Simulation summary

## orthorhombic lithium gallium selenide (Pna21, orthorhombic)
HSE results
theoretical VBM–CBM gap: 3.21 eV
observed: band gap 3.3 eV (powder, diffuse reflectance)

## monoclinic CaHf(PO4)2 (C2/m, monoclinic), neutral O vacancy (V_O)
r²SCAN results
vacancy-induced change in total magnetic moment: 0.00 μB

## monoclinic Mg2CdTe3(010) (Cc, monoclinic)
band alignment in G0W0 (on r²SCAN's bands) results
G₀W₀ ionisation potential (IP): 6.97 eV
electron affinity from one-shot GW: 3.67 eV

## wurtzite GaP (P63mc), (10-10) surface
the study of adsorption in HSE06+D4 (starting from r²SCAN's structures) results
energy change on hydrogen adsorption using the HSE06 hybrid functional with Grimme's D4 dispersion: 0.29 eV

## triclinic Li10SiP2S12 (P1, triclinic)
a calculation of effective masses (r²SCAN on HSE06's structure, without spin-orbit coupling) results
separation ΔE between the top valence band and the next lower band at the hole band edge: 0.07 eV

## β-NaFeO2-type zinc germanium nitride
HSE results
theoretical VBM–CBM gap: 3.21 eV
observed: band gap 3.3 eV (orthorhombic)

## orthorhombic GdMg2Au(130) (Cmcm, orthorhombic)
r²SCAN results
vacuum work function: 3.59 eV

## cubic Sr16Al24SbO48Se3 (F-43m, cubic)
r²SCAN results
E_form: -3.20 eV per atom

## Mg8V5O16 (P1)
r²SCAN+U results
bulk modulus B: 166 GPa

## Rh34CS30 (Pm-3m), no spin
r²SCAN results
E_form: -0.49 eV per atom

## 2H-AuAlO2
r²SCAN, without spin-orbit coupling, over all directions results
effective mass of electrons: 0.59 m0

## monoclinic InVO2 (C2/m, monoclinic)
r²SCAN results
calculated density: 6.32 g/cm3
signed distance to the hull of all other phases (positive above): 49 meV per atom
E_coh: 5.18 eV per atom
D(E_F): 0.32 per eV per atom

## tetragonal AgCd2AlSe4 (I-42m, tetragonal)
HSE results
net magnetic moment μ: 0.00 μ_B/atom

## orthorhombic CuScSnS3 (Cmc21, orthorhombic)
HSE06+D3 results
E_form: -1.17 eV per atom

## Ca2RhIrO6 (C2/m)
r²SCAN results
E_form: -1.92 eV per atom

## monoclinic LaSc7In8Se16 (C2/m, monoclinic)
HSEsol results
calculated density: 5.39 g/cm3
signed distance to the hull of all other phases (positive above): 69 meV per atom

## tetragonal Mg36FeIr17(001) (P4/mmm, tetragonal)
r²SCAN results
surface energy: 0.59 J/m2

## Zr4N3 (C2/m), (31-1) surface
RPBE results
DFT-RPBE adsorption energy E_ads of H: -0.547 eV

## tetragonal ordered Mg0.5Cd0.5Te (P-4m2, tetragonal)
r²SCAN+rVV10 results
calculated density: 4.79 g/cm3
signed distance to the hull of all other phases (positive above): 3 meV per atom
E_coh: 2.79 eV per atom

## CuCdAlTe3 (C2221)
r²SCAN+rVV10 results
effective mass of electrons: 0.13 m0

## monoclinic SnNbO4(110) (C2/c, monoclinic)
r²SCAN results
remark: perhaps lowered by a distortion
surface energy: 0.64 J/m2

## rhombohedral BiInSe3 (R-3m, rhombohedral)
optB86b-vdW results
net magnetic moment μ: 0.00 μ_B/atom

## Co2P2O7 (C2/m)
r²SCAN results
volume: 10.8 A^3/atom
observed: volume 11.36 Å³/atom (298 K, diffraction)

## wurtzite-derived Mg2PN3, P-site Si (Si_P)
the study of a defect (r²SCAN, against HSE06's band edges, with one trapped carrier's self-interaction removed) results
energy of formation of the defect with the Fermi energy at the gap centre, in the growth limit that favours it: -0.26 eV